Formula & Symmetry & Case & experimental value & Theory & Result \\
\hline
NbFeB$_3$ & Cmcm & - & - & r2SCAN+Gutzwiller & mass enhancement by the Gutzwiller approximation 1.17; electronic heat capacity coefficient γ by the Gutzwiller approximation, per formula unit 10.9 mJ/(mol K²); root-mean-square local moment along one axis by the Gutzwiller approximation, on the most magnetic site 1.65 μB \\
corundum-type Mg$_4$Nb$_2$O$_9$ & - & - & - & derived from the RPA on formation and cohesion (on r2SCAN's orbitals) & formation energy per O atom by the RPA -4.97 eV \\
Ga$_3$VO$_7$ & R3m & - & - & r2SCAN+U & shear modulus 58 GPa; Young's modulus 155 GPa \\
YAu & Cmcm & - & - & r2SCAN & density 9.98 g/cm³; cohesive energy 4.73 eV/atom; states at Fermi level 0.715 per eV per atom \\
Sb$_2$TeSe$_2$ & C2/m & - & - & r2SCAN+rVV10 & bulk modulus 26 GPa \\
Ca$_3$Pd & Pnma & - & - & r2SCAN & net moment 0.0 μB per atom \\
calcite-type InBO$_3$ & - & - & - & r2SCAN & net moment 0.0 μB per atom \\
SiTe & R3m & (01$\bar{1}$5) facet & - & r2SCAN+rVV10 & surface energy 0.4 J/m² \\
NbMnP & Pnma & - & - & PBEsol+DMFT at 600 K with a fixed double counting & magnetic ions' share of the states at the poorer edge of the gap by DMFT, taken as 0 if there is no gap or a wide band sets it 0.00 % \\
Mn$_2$RuGa & F$\bar{4}$3m & - & Mn2RuGa (C1b, F-43m): saturation moment per atom 0.1 μB (cubic film) & r2SCAN & net moment 0.0 μB per atom \\
Nb$_{14}$S$_5$ & Pnma & - & volume 16.24 Å³/atom (diffraction) & r2SCAN & volume 16 Å³ per atom \\
Cr2Th3N6 & I4/mmm & (101) surface & - & r2SCAN & surface energy 1.4 J/m² \\
ErNiAl4 & Cmcm & - & - & r2SCAN & shear modulus 67 GPa; Young's modulus 166 GPa \\
CaLaFeMoO$_6$ & Pc & - & - & derived from the RPA on the spins' coupling (on r2SCAN+U's orbitals) & lead of the best antiparallel order over parallel spins by the RPA 127 meV per magnetic atom \\
Al$_2$SbAs & I$\bar{4}$2d & - & - & r2SCAN+rVV10 & net moment 0.0 μB per atom \\
FeIrO$_4$ & Cmmm & - & - & r2SCAN & net moment 0.5 μB per atom \\
Mg$_2$Cu$_3$Zn & R$\bar{3}$m & - & - & r2SCAN & net moment 0.0 μB per atom \\
Sr$_2$PtH$_6$ & Cmce & - & - & r2SCAN & shear modulus 32 GPa; Young's modulus 77 GPa \\
SrSi$_6$N$_8$ & Imm2 & - & - & HSE06 & calculated least direct gap 4.86 eV \\
MgCdZn$_2$Te$_4$ & I$\bar{4}$ & light: lamp, lifetime: 1, gap: HSE06, bands: semilocal & - & HSE06, with r2SCAN's spin-orbit correction & calculated band gap in the cell 1.99 eV \\
YMoO$_3$ & Pnma & gap: HSE06, wavelength: 589, thickness: 500 & - & r2SCAN+U with independent particles and HSE06's gap, at long wavelengths & long-wave refractive index by independent particles 2.26; long-wave birefringence by independent particles 0.084 \\
ScMn6AlGe5 & P-6m2 & - & - & r2SCAN & bulk modulus 101 GPa \\
Sr$_2$Cu$_6$P$_5$ & I4/mmm & (1 1 6) facet & - & PBEsol & surface energy 0.9 J/m² \\
(CH$_7$N$_4$)(N$_2$SO$_2$F$_5$) & P$\bar{1}$ & - & - & r2SCAN+rVV10 & bulk modulus 18 GPa \\